Compound; Space group; System; Functional; Remark; Result; experiment
InPO4; F-43m; -; DFT (LDA); -; "VRH Poisson's ratio 0.445; longitudinal wave velocity of the polycrystalline aggregate 6.665 km/s; v_t (polycrystal) 2.100 km/s; Debye temperature (elastic) 254.4 K"; -
beta-Ag2CdI4; I-42m; ε_biax = +2.4% in the (100) plane, all other strains zero; GFN1-xTB (tight binding); -; frequency of the lowest Γ-point optical mode (negative values denote imaginary frequencies) 35.74 cm⁻¹; -
LiNaMoSe4; I-4; -; DFT (LDA); doubtful: it relaxed to a cell whose proportions differ from the given one's by over 8%; formation energy from the elements -0.52 eV/atom; -
Au2S2IBr; P1; -; rVV10; -; "Γ-point frequency of the computational cell's topmost phonon branch 376.5 cm⁻¹; alloy formation enthalpy from the P-1 parent compounds AuSBr and AuSI -2.680 meV per atom"; -
Ta3Mo2; R-3m; -; hybrid DFT (HSE06); -; frequency of the lowest Γ-point optical mode (negative values denote imaginary frequencies) 139.1 cm⁻¹; -
HfMoN; P4/nmm; -; PET-MAD-S 1.6 (machine-learned potential); -; compression modulus 236 GPa; -
AlPS4; I-4; -; DFT (r2SCAN); -; volume 22.7 A^3/atom; AlPS4 (P222): volume 23.99 Å³/atom (diffraction)
ScInSb2S6; R3m; ε_biax = +3% in the (0001) plane, all other strains zero; PBE0; -; theoretical direct band gap 1.821 eV; -
LuAlSi2O7; C2; -; SG4; -; theoretical direct band gap 4.822 eV; -
CaMgS2O8; R-3; -; DFT-PBEsol; -; formation energy from the elements -2.11 eV/atom; -
Zn2Ga2O5; R3m; ε_biax = +3% in the (10-10) plane, all other strains zero; hybrid DFT (HSE06); -; "average nearest-neighbor distance ⟨d_NN⟩ 1.981 Å; shortest center-to-vertex distance in the O coordination polyhedron 1.861 Å; maximum first-shell O–neighbour separation r_max 2.131 Å"; -
ordered GaAs0.25P0.75; I-42m; -; hybrid DFT (HSE06); -; theoretical direct band gap 2.197 eV; -
Ti2GaC; R3m; -; DFT-PBEsol; -; Debye temperature (elastic) 622.4 K; -
MgCd3SeTe3; Pmm2; +2% [010] uniaxial strain, lateral dimensions fixed; hybrid DFT (HSE06); -; theoretical direct band gap 1.670 eV; -
SrSbBiO6; P312; under uniaxial strain of -3% in the [11-20] direction; hybrid DFT (HSE06); -; theoretical bandgap 3.43 eV; -
CoGe2; Pnnm; -; hybrid DFT (HSE06); -; electronic DOS in a window of about ±0.2 eV centered on the Fermi energy 0.267 states/eV per atom; -
half-Heusler LiAlSn; -; -; AM05; -; frequency of the lowest Γ-point optical mode (negative values denote imaginary frequencies) 268.0 cm⁻¹; -
B6Sb5P; P31m; -; DFT (r2SCAN); -; volume 16.8 A^3/atom; -
Sr3Ca3GeS8; R-3m; -; DFT (r2SCAN); -; frequency of the lowest Γ-point optical mode (negative values denote imaginary frequencies) 73.76 cm⁻¹; -
NaLiSrSiO4; I-4; -1% (001) biaxial strain; DFT-PBEsol; without LO-TO splitting; ω_max(Γ) 859 cm⁻¹; -
GaAl3As2PSb; Pm; -; hybrid DFT (HSE06); -; volume 23.8 A^3/atom; -
Heusler-type Mn3Si; -; under uniaxial strain of -3.6% in the [001] direction; WC; -; total magnetic moment per atom 0.30 μB per atom; -
B3 ZnO; -; -; DFT (LDA); -; volume 11.4 A^3/atom; ZnO (P63mc): volume 11.90 Å³/atom (298 K, diffraction)
Na2Al2S3Te; C2; -; DFT (r2SCAN); doubtful; hole conductivity effective mass (directional harmonic mean) 1.736 m₀; -
Co2Pt2IrAl; P4mm; -; DFT (r2SCAN); -; volume 13.4 A^3/atom; -
WPt5; R32; -; DFT (LDA); -; electronic DOS in a window of about ±0.2 eV centered on the Fermi energy 0.902 states/eV per atom; -
KRbIn2As2O; Cm; under +2.25% shear between [010] and [100]; DFT-PBEsol; without LO-TO splitting; ω_max(Γ) 563 cm⁻¹; -
MnCu2Ga; Fm-3m; -; HSEsol; -; compression modulus 119 GPa; -
Cd2Zn2Se3Te; Pm; -; DFT-PBEsol; doubtful; static ε_r 10.9; -
SnPb3O6; R3; -; DFT-PBEsol; -; compression modulus 28 GPa; -
FrPdH; Cmcm; -; r²SCAN+rVV10; -; theoretical direct band gap 1.157 eV; -
PtIr2Cu3; P-6m2; +0.75% (0001) biaxial strain; hybrid DFT (HSE06); -; "electronic DOS in a window of about ±0.2 eV centered on the Fermi energy 0.609 states/eV per atom; elastic strain energy 2.723 meV per atom; direction-averaged in-plane stress σ_ip (positive for tension) 3.978 GPa"; -